First-principles data

Q: What does optB88-vdW give for V₂MoO₈ [#35] ([010] axis strained uniaxially by -1.5%)?
A: The calculated smallest direct gap is 1.423 eV.

Task: estimate the SevenNet-l3i5 (machine-learned potential) result for Rb₂AgZrOF₅ [#107] (remark: without LO-TO splitting).
Answer: top optical phonon 781 cm-1

Q: What does HSE12 give for RbNa2Sc3S6 [Cm] (on the lattice of RbNa2Sc3Se6) (remark: doubtful: a control may not isolate what it is meant to, or may not be quite as described)?
A: The calculated smallest direct gap is 3.767 eV.

Task: estimate the HSE06 hybrid DFT result for LaAuSe₂ [#58] (-4.5% (010) biaxial strain).
Answer: volume 27.9 Å³/atom

Task: estimate the TM result for Heusler ScPd₂Sn [#225] (remark: doubtful: it includes the strain energy of another functional's geometry).
Answer: energy of formation -0.93 eV/atom

Q: What does DFT (PBEsol) give for LaFe₂In₂B [#123]?
A: The bulk modulus is 125 GPa.

Task: estimate the r2SCAN meta-GGA result for BeZnHg₄TeSe₅ [#8].
Answer: volume 26.8 Å³/atom

Task: estimate the HSE06+D3(BJ) result for SeO₂ [#135] ([110]–[001] shear strain: +1.5%).
Answer: calculated band gap 5.19 eV

Task: estimate the DFT (PBEsol) result for SiSn [#186] (+1% (0001) biaxial strain).
Answer: lowest optical phonon at the zone centre (negative if imaginary) 28.54 cm⁻¹

Task: estimate the DFT (PBEsol) result for ZrS₂ [#61] (remark: doubtful).
Answer: static permittivity 27.1
When ZrS2 (CdI2 type, P-3m1) is measured, the static permittivity is 34.5 (in the basal plane, 298 K, from oscillator fit to reflectance, infrared reflectance).

Task: estimate the HSE12 result for ZrTaSi [#139] ([001]–[100] shear strain: +4.5%) (remark: without LO-TO splitting).
Answer: top optical phonon 364 cm-1

Task: estimate the DFT (PBEsol) result for cubic ReO₃ (pressurized to 3 GPa).
Answer: density of states within about 0.2 eV of the Fermi level 0.209 states/eV per atom, mean Fermi velocity 9.061 10⁵ m/s, Drude plasma energy (mean over directions) 5.892 eV and resistivity times mean free path, ρλ (mean over directions) 12.82 10⁻¹⁶ Ω m²
Experiment gives ReO3 (Pm-3m) at ambient pressure a plasma energy of 5.5 eV.

Task: estimate the r2SCAN meta-GGA result for MgCd4O5 [I4/m] (+2% biaxial strain in the (100) plane, other dimensions held).
Answer: lowest optical phonon at the zone centre (negative if imaginary) -73.96 cm⁻¹

Q: What does DFT (PBEsol) give for ScAg₂GaS₄ [#82] (remark: without LO-TO splitting)?
A: The top optical phonon is 361 cm-1.

Task: estimate the DFT (PBEsol) result for Sr₂AuSi [#38].
Answer: lowest optical phonon at the zone centre (negative if imaginary) 61.67 cm⁻¹, electron-phonon coupling constant λ 0.297 and electrons' mean free path at 300 K 6.944 nm

Task: estimate the RS-DDH result for Ba₂CuO₂F [#166] (+2% equibiaxial strain in (0001), other strain components zero).
Answer: calculated smallest direct gap 4.843 eV

Task: estimate the evGW0@r²SCAN result for YCuMo₂O₈ [#2].
Answer: calculated smallest direct gap 1.945 eV

Task: estimate the SCAN result for rock-salt SnP [Fm-3m].
Answer: volume 21.4 Å³/atom

Q: What does DFT (PBEsol) give for RhAsSe [#198]?
A: The volume is 17.3 Å³/atom.

Task: estimate the HSE06 hybrid DFT result for Sc₂C [#227] (fixed Hf₂C cell) (remark: doubtful).
Answer: calculated band gap 0.28 eV

Task: estimate the DFT (PBEsol) result for Co₂HfGa [#123] (+3% (001) biaxial strain).
Answer: density of states within about 0.2 eV of the Fermi level 0.568 states/eV per atom, mean Fermi velocity 3.246 10⁵ m/s, spin polarisation near the Fermi level 30.32 %, largest spin moment on one atom 0.394 μB, energy relative to the unstrained cell 6.266 meV/atom and mean in-plane stress, positive in tension 2.710 GPa

Q: What does r2SCAN meta-GGA give for ZrTiMoPd [F-43m] (on the lattice of ZrTiMoCu)?
A: The phonon-limited resistivity at 300 K is 11.4 μΩ cm.

Task: estimate the r²SCAN+SOC result for Heusler TiCo₂Al (+3.6% (001) biaxial strain).
Answer: density of states within about 0.2 eV of the Fermi level 0.339 states/eV per atom, largest spin moment on one atom 0.847 μB and largest orbital moment on one atom, in size 0.022 μB
Experimentally, unstrained TiCo2Al (Fm-3m) has an ordered moment of 0.35 μB (for Co).

Q: What does optB86b-vdW give for NaAgC₂ [#123]?
A: The volume is 18.2 Å³/atom.